First-principles data

At the r2SCAN meta-GGA level, the Mg-Sn compound MgSn3 (#194) shows a volume of 25.4 Å³/atom. According to GGA-PBE, AlBBi2 (#160) (at a pressure of 3 GPa) has a volume of 26.3 Å³/atom. According to PET-OMat-S (machine-learned potential), indium gallium aluminum nitride (InGaAl2N4) (#111) (uniaxial [100] strain of +1%) has a volume of 12.2 Å³/atom. According to r2SCAN meta-GGA, CuAu-ordered AsGa2P (#115) has a volume of 21.7 Å³/atom. At the PET-OMAD-S (machine-learned potential) level, tantalum vanadium silicide (TaVSi4) (#3) (-1% biaxial strain parallel to (100)) shows a volume of 13.2 Å³/atom. According to PBE+U, Cr2O6SbTl3 (#12) has a volume of 16.3 Å³/atom. According to r2SCAN meta-GGA, aluminum zirconium oxide (Al2Zr2O7) (#12) (at a pressure of 4 GPa) has a volume of 12.0 Å³/atom. According to GGA-PBE, 3R-calcium disilicide (#166) (-1.2% biaxial strain parallel to (0001)) has a volume of 22.1 Å³/atom. As measured, unstrained CaSi2 (P-3m1) has a volume of 22.25 Å³/atom (diffraction). According to Tersoff (force field), GeSi3 (#12) (uniaxial [100] strain of +0.75%) has a volume of 20.7 Å³/atom. At the CHGNet 0.3.0 (machine-learned potential) level, the Mo-Ti-Ir-Al compound MoTiIrAl6 (#3) (at a pressure of 7.5 GPa) shows a volume of 14.4 Å³/atom. At the Stillinger-Weber (force field) level, wurtzite CdSe (P63mc) (+0.75% biaxial strain in the (0001) plane) shows a volume of 28.0 Å³/atom. Experimentally, unstrained CdSe (P63mc) has a volume of 28.05 Å³/atom (diffraction). At the PET-OMat-S (machine-learned potential) level, K2PtSSe (#47) (-2.4% biaxial strain parallel to (001)) shows a volume of 25.6 Å³/atom.